[PBE] Zn2GaAl3O8 (space group Cm, no. 8): mean distance from the Ga site to its 6 nearest neighbours = 2.070 Å
[RPBE] Tl9Sb2AsS9 (space group P3m1, no. 156): calculated smallest direct gap = 1.607 eV
[AM05] SrScCuS3 (space group Cmcm): calculated band gap = 0.87 eV; vs observed: band gap = 2.24 eV (powder, diffuse reflectance)
[PBEsol] LiTiWO5 (space group Amm2, no. 38) (remark: doubtful): density of states within about 0.4 eV of the Fermi level = 0.299 states/eV per atom
[r2SCAN] HfGe2Si3N8 (space group C2), -3% biaxial strain in the (001) plane, other dimensions held: mean distance to the nearest neighbour = 1.742 Å, shortest distance from Si to its first shell of neighbours = 1.682 Å, longest distance from Si to its first shell of neighbours = 1.788 Å
[HSE06@PBE] SrB2SnO6 (space group R-3), on the lattice of CaB2SnO6: calculated smallest direct gap = 6.463 eV
[GFN1-xTB (tight binding)] Al2AsP (space group P-4m2, no. 115) (remark: without LO-TO splitting): highest zone-center phonon frequency = 389 cm-1
[r2SCAN+rVV10+SOC] CuAu-type InGaAs2: lowest optical phonon at the zone centre (negative if imaginary) = 62.19 cm⁻¹
[PBEsol] Ca2AlVO6 (space group Fm-3m), at 6 GPa: volume = 10.0 Å³/atom
[PBEsol] NaLiMg2F6 (space group Amm2, no. 38), at a pressure of 2.5 GPa: calculated smallest direct gap = 7.123 eV
[PBEsol] CdZn3O4 (space group Amm2, no. 38): volume = 12.9 Å³/atom
[PBE] ZrTiSi4 (space group F222, no. 22): formation energy = -0.53 eV/atom